We ran HSE06@PBE on the (010) surface of RbTlTe (space group Pnma) (5.1 Å film) and found that its valence band maximum below the vacuum level is 3.17 eV.

We ran GGA-PBE on InGaAlAs3 (space group Imm2) and found that its formation energy is -0.34 eV per atom.

When the (110) surface of Mn2NiAg (space group P4/mmm) (8.1 Å film) is calculated with GGA-PBE, the net magnetic moment μ is 2.15 μ_B/atom.

We ran PBEsol+D3(BJ) on a neutral Si-on-Ge antisite (site 1 of 2) in Ge2SnSiO8 (space group P1) (36-atom cell) and found that its calculated largest eigenvalue gap in the neighborhood of the Fermi level is 3.482 eV and its calculated E_LUMO − E_HOMO is 3.482 eV.

We ran PBE+D3(BJ) on the GaAlN2(110) surface (space group P4/mmm) (thickness t = 16.6 Å) and found that its calculated direct band gap is 1.484 eV.

We ran r2SCAN+D3(BJ) on a nanosheet of WSSe (space group P-3m1) (3L) (remark: doubtful) and found that its valence band maximum below the vacuum level is 5.39 eV.

We ran GGA-PBE on the (010) surface of TiMoP2 (space group Imm2) (5.0 Å film) and found that its surface formation energy is 2.43 J m⁻².

When a substitutional Sc impurity at the Cr site (Sc_Cr) in a sheet of GeCrTe3 (1 in every 6 substituted) is calculated with GGA-PBE, the valence band maximum below the vacuum level is 4.98 eV.

We ran r²SCAN on a neutral Si vacancy (next to 4 Hf and 4 Si) in C49 HfSi2 (space group Cmcm) (30-atom cell, Si-rich) and found that its formation enthalpy is 1.49 eV.

When a nanosheet of ScAgP2S6 (space group P-31c) (2L) is calculated with HSE06, the calculated bandgap is 3.02 eV.

When the (10-10) surface of beta-Sn3N4 (space group P63/m) (7.6 Å film) is calculated with PBEsol+D3(BJ), the work function is 5.93 eV.

We ran GGA-PBEsol on a nanosheet of sodium tetrachlorobismuthate (space group C2/m) (1L nanosheet) and found that its calculated direct band gap is 2.985 eV.

When ScInN2 (space group C2/m) is calculated with GGA-PBEsol, the atomic volume is 11.9 Å^3/atom.

When the HfCoNiSi2(100) surface (space group I-4m2) (thickness t = 7.4 Å) is calculated with GGA-PBEsol, the density of states within about 0.2 eV of the Fermi energy is 0.739 states/eV per atom.

We ran PET-MAD-S 1.6 (machine-learned potential) on ScAl2Ru3 (space group P-3m1) and found that its atomic volume is 14.3 Å^3/atom.

We ran optB86b-vdW on a nanosheet of HfZrS4 (space group C2/m) (1L nanosheet) and found that its calculated bandgap is 1.09 eV.

When a substitutional Te impurity at the As site (Te_As) (next to 2 Al and 2 Ga) in AlGaAs2 (space group I-4m2) (1 in every 16 substituted) is calculated with PET-OMat-S (machine-learned potential), the ΔE_sub is 0.44 eV.

When a substitutional Se impurity at the N site (Se_N) (site 1 of 2) in beta-silicon nitride (1 in every 16 substituted) is calculated with r2SCAN+D3(BJ) (remark: doubtful), the total spin moment per cell is 0.000 μ_B and the maximum site-projected spin moment is 0.000 μ_B.

We ran r²SCAN on LaNi2P2 (space group I4/mmm) and found that its lattice parameter a is 3.991 angstrom and its cell length c is 9.693 angstrom. In experiments on it, a = 4.01, c = 9.604 Å (295 K, X-ray diffraction).

We ran GGA-PBEsol on TaNb3N4 (space group P-6m2) and found that its calculated bandgap is 0.00 eV.

When neutral antisite Se on the In sublattice (Se_In) in chalcopyrite copper indium diselenide (space group I-42d) (32 atoms per supercell) is calculated with GGA-PBE (remark: doubtful: the moment doesn't fit the electron count, so bands are partly filled on this k-mesh), the total spin moment per cell is 0.774 μ_B and the maximum site-projected spin moment is 0.107 μ_B.

We ran rSCAN on CuZnO2 (space group P3m1) (remark: doubtful: it includes the strain energy of another functional's geometry) and found that its formation energy is -1.07 eV per atom.

We ran r²SCAN on the (11-20) surface of Si3C (space group R3m) (6.6 Å film) and found that its density of states within about 0.2 eV of the Fermi energy is 0.201 states/eV per atom.

When the Co2Ag(110) surface (space group I4/mmm) (thickness t = 9.4 Å) is calculated with GGA-PBEsol, the surface formation energy is 1.88 J m⁻².